Task: estimate the GGA-PBEsol result for Li₃Co₂NiO₆ (space group C2/m) (+1.6% isotropic strain within the (001) plane).
Answer: calculated E_gap 0.00 eV

Q: What does PBE0@PBE give for W3MoTe8 (space group P-6m2)?
A: The calculated E_gap is 1.89 eV.

Q: What does HSE06@PBE give for a two-dimensional crystal of ordered W₀.₅Mo₀.₅S₂ (+2% in-plane biaxial strain)?
A: The calculated E_gap is 1.84 eV.

Q: What does DFT-LDA give for ordered In₀.₂₅Ga₀.₇₅Se (space group P3m1)?
A: The calculated E_gap is 0.37 eV.

Q: What does GGA-PBEsol give for Ca₂MgZnN₂I₂ (space group Cmm2) (lattice parameters set to Ca₂MgCdN₂I₂ values)?
A: The calculated E_gap is 0.43 eV.

Task: estimate the HSE result for Na3As (space group P63/mmc).
Answer: calculated E_gap 0.75 eV

Task: estimate the GGA-PBEsol result for Rh₃Si₂ (space group P3̄m1).
Answer: calculated E_gap 0.00 eV

Task: estimate the PBE+D3(BJ) result for InGa₂N₃ (space group Cm).
Answer: calculated E_gap 0.76 eV

Task: estimate the GGA-PBE result for Ca₃Ag₃P₂As (space group P6̄) (-3% [11̄00] uniaxial strain).
Answer: calculated E_gap 0.00 eV

Task: estimate the HSE03 result for YLu₃Ni₄Sb₄ (space group P4̄3m).
Answer: calculated E_gap 0.26 eV

Q: What does GGA-PBE give for Bi2O3 (space group Fdd2)?
A: The calculated E_gap is 1.58 eV.
As measured, Bi2O3 (β) has a band gap of 2.75 eV (powder, particles about 150 nm).

Task: estimate the r²SCAN result for NbRu (space group P4/mmm) (-2.4% uniaxial strain along [110]).
Answer: calculated E_gap 0.00 eV

Q: What does HSE03 give for a sheet of WO2?
A: The calculated E_gap is 1.89 eV.

Q: What does HSE give for a two-dimensional crystal of Bi₃SbTe₆?
A: The calculated E_gap is 1.33 eV.

Q: What does r2SCAN+rVV10 give for TiMoCoAl (space group Pmmm) (-3% biaxial strain in the (010) plane)?
A: The calculated E_gap is 0.00 eV.

Q: What does WC give for cubic perovskite PbZrO₃ (lattice parameters set to BaZrO₃ values)?
A: The calculated E_gap is 2.23 eV.

Q: What does PBE0@PBE give for NaNbO₃ (space group Amm2)?
A: The calculated E_gap is 4.61 eV.
Measurements on NaNbO3 (Pbcm) find a band gap of 3.26 eV.

Q: What does GGA-PBEsol give for BaZnOS (space group Cmcm) (uniaxially strained by -3% along [100], zero transverse strain)?
A: The calculated E_gap is 2.15 eV.
As measured, unstrained BaZnOS (Cmcm) has a band gap of 3.9 eV (powder, diffuse reflectance).

Q: What does AM05 give for pyrite FeS2 (space group Pa-3) (remark: doubtful: the gap is so narrow that the bands may be crossed or inverted)?
A: The calculated E_gap is 0.11 eV.

Q: What does HSE06@PBE give for Li₂BiCl₅ (space group I4/m)?
A: The calculated E_gap is 3.05 eV.

Q: What does WC give for MnFePdPt (space group Pmm2) (on the lattice of MnFePdNi)?
A: The calculated E_gap is 0.00 eV.

Q: What does DFT-LDA give for Ti₆GaAs (space group P6̄m2) (+1% isotropic strain within the (0001) plane)?
A: The calculated E_gap is 0.00 eV.

Task: estimate the r²SCAN result for Sr2ZrNbO6 (space group P4/mmm) (at 1.5 GPa).
Answer: calculated E_gap 0.00 eV

Q: What does r2SCAN+D4 give for NaMgSb (space group P4/nmm)?
A: The calculated E_gap is 1.47 eV.